Simulation summary

| Compound | Space group | Case | Method | Mean atomic volume [Å³ per atom] | experiment |
|---|---|---|---|---|---|
| tetragonal GeSiO$_4$ | I-4, No. 82 | -1% [100] uniaxial strain | MACE-MPA-0 (machine-learned potential) | 16 | - |
| rhombohedral SnZn$_2$GeO$_6$ | R3, No. 146 | under 8 GPa pressure | PBE | 11 | - |
| hexagonal Zn$_2$CuO$_3$ | P6$_3$mc, No. 186 | - | SevenNet-0 (machine-learned potential) | 12 | - |
| Sr2HfTiO6 | P4/mmm | -0.8% biaxial strain in the (001) plane | PET-MAD-S 1.6 (machine-learned potential) | 13 | - |
| tetragonal CrZrNbN$_3$ | I4mm, No. 107 | -1% (001) biaxial strain | PET-OMat-S (machine-learned potential) | 11 | - |
| SrLaGaO4 | I4mm | - | PBE | 14 | - |
| rutile-type BeF$_2$ | - | - | PET-OMat-S (machine-learned potential) | 8 | BeF2 (P6222): volume 12.43 Å³/atom (diffraction) |
| CaPbC2O6 | R-3 | - | PBEsol | 13 | - |
| rhombohedral AlGaSb$_2$ | R3m, No. 160 | - | PET-OMat-S (machine-learned potential) | 30 | - |
| LiNbO3-type FeTiO$_3$ | - | - | PBE | 10 | FeTiO3 (R-3): volume 10.53 Å³/atom (diffraction) |
| trigonal TiSnTe$_4$ | P-3m1, No. 164 | - | LDA | 27 | - |
| β′-ZnAg | Pm-3m | - | PBEsol | 15 | volume 15.72 Å³/atom (diffraction) |
| delta-SnAu | P6$_3$/mmc, No. 194 | -1% [11-20] uniaxial strain | PET-MAD-S 1.6 (machine-learned potential) | 23 | unstrained SnAu (P63/mmc): volume 22.35 Å³/atom (diffraction) |
| orthorhombic MoTa$_2$NbC$_4$ | Cmm2, No. 35 | - | PBEsol | 11 | - |
| tetragonal Ga$_3$Co | P4$_2$/mnm, No. 136 | - | PET-OMat-S (machine-learned potential) | 16 | volume 15.33 Å³/atom (diffraction) |
| MgZnO2 | P3m1 | -1% uniaxial strain along [0001] | SevenNet-l3i5 (machine-learned potential) | 12 | - |